First-principles data

1. 4H-Ge (P63/mmc): HSEsol theoretical band gap 0.57 eV
2. Pb₂ZrSnO₆ (#25): G0W0+BSE refractive index at 589 nm with excitons 2.675
3. Zr₄Rh₄Sb₃As (#215): LDA (remark: doubtful: it includes the strain energy of another functional's geometry) energy of formation -1.03 eV/atom
4. Na₂AlF₆ (#164), at a pressure of 15 GPa: BEEF-vdW volume 9.8 Å³/atom
5. Ta₄Mo (#166): HSE06 energy of formation -0.10 eV/atom
6. hcp La (P63/mmc): HSE12s bulk modulus 26 GPa; vs experimental value: La (dhcp, P63/mmc): bulk modulus 24.3 GPa
7. CaRuPb₂O₆ (#146), ordering with R3 symmetry, 43% of pairs unlike: PBEsol energy of formation -1.46 eV/atom
8. Bi₄As₂Se₃ (#164): MACE-MPA-0+D3(BJ) (machine-learned potential) bulk modulus 43 GPa
9. AlN (F-43m), at 3 GPa: evGW0@r2SCAN theoretical band gap 5.28 eV; vs experimental value: AlN (zincblende, F-43m) at ambient pressure: band gap 5.34 eV
10. Sn₂VS₄Te₂ (#8): PBEsol+DMFT largest lasting moment of a d shell in the paramagnet 0.603 μB, largest instantaneous moment of a d shell 1.882 μB, mass enhancement of the quasiparticles 1.380
11. Ba2PbAsBi (Cmc21): r2SCAN (remark: doubtful: the gap is so narrow that the bands may be inverted) hole mass (harmonic mean over directions) 0.384 m_e
12. diiron phosphide (Fe₂P) (#140): PBEsol+DMFT largest lasting moment of a d shell in the paramagnet 0.902 μB, largest instantaneous moment of a d shell 1.896 μB, mass enhancement of the quasiparticles 2.369
13. Rb2BaCd2Se4 (C2/m): vdW-DF-cx (remark: doubtful: it includes the strain energy of another functional's geometry) energy of formation -1.27 eV/atom
14. La₂FeCoO₆ (#148): r2SCAN lattice constant a 5.491 Å, lattice constant c 13.19 Å, density 7.068 g/cm³, mean distance to the nearest neighbour 2.032 Å
15. TiMnRh2 (P4/mmm): MACE-MPA-0 (machine-learned potential) (remark: not the ground state; without LO-TO splitting) top optical phonon 251 cm-1
16. Nb₂MoS₈ (#12): r2SCAN density of states within about 0.4 eV of the Fermi level 0.499 states/eV per atom
17. Na3MoO4 (I-42m): r2SCAN mean electron mass 2.55 m_e
18. ordered LaP₀.₈Sb₀.₂ (#12), biaxially strained by +1% in the (001) plane: PBEsol (remark: doubtful: the average over energy may be far from the value at the Fermi level itself, and can even change the other way) density of states within about 0.2 eV of the Fermi level 0.163 states/eV per atom
19. C3S (Ca₃SiO₅) (#140): r2SCAN elastic constant C33 201.6 GPa, elastic constant C44 82.27 GPa, Poisson's ratio (Hill average) 0.241, longitudinal speed of sound in a polycrystal 7.584 km/s, transverse speed of sound in a polycrystal 4.428 km/s, elastic Debye temperature 634.6 K
20. wolframite nickel tungsten oxide: r2SCAN lattice constant a 4.586 Å, lattice constant b 5.663 Å, lattice constant c 4.920 Å, density 7.967 g/cm³, mean distance to the nearest neighbour 1.883 Å, β of the conventional cell 90.06 °; vs experimental value: a = 4.599, b = 5.661, c = 4.907 Å (powder, on the paper's own axes)
21. V₂Mn (#139): PBEsol volume 11.9 Å³/atom
22. TaNbPt (#129): PBEsol lowest optical phonon at the zone centre (negative if imaginary) 77.63 cm⁻¹, reflectance at 589 nm 54.24 %, refractive index at 589 nm 3.645, extinction coefficient at 589 nm 3.208, refractive index at 193 nm 1.262, extinction coefficient at 193 nm 2.794
23. TlCdSbBr6 (P312): PBEsol energy of formation -0.87 eV/atom
24. Pt₄GeS₄Se (#160): LDA theoretical band gap 0.00 eV